First-principles data

formula & space group & measured & method & volume [A^3/atom] \\
\hline
BiS$_{3}$Sc & Pnma & - & rev-vdW-DF2 & 22.3 \\
GaO$_{3}$Si & P-31m & - & r2SCAN & 11.4 \\
Zr3In & Pm-3m & volume = 22.18 Å³/atom (diffraction) & r2SCAN+rVV10 & 22.1 \\
Fe$_{7}$Ni & Im-3m & - & r2SCAN & 11.6 \\
Cd$_{2}$GeSe$_{4}$ & I-42m & - & r2SCAN+rVV10 & 27.9 \\
SbSc$_{2}$Te & P6$_{3}$/mmc & - & r2SCAN+rVV10 & 25.3 \\
LaSrTe$_{2}$ & R-3m & - & r2SCAN+rVV10 & 35.0 \\
NTi$_{2}$Zn & P6$_{3}$/mmc & - & r2SCAN & 13.0 \\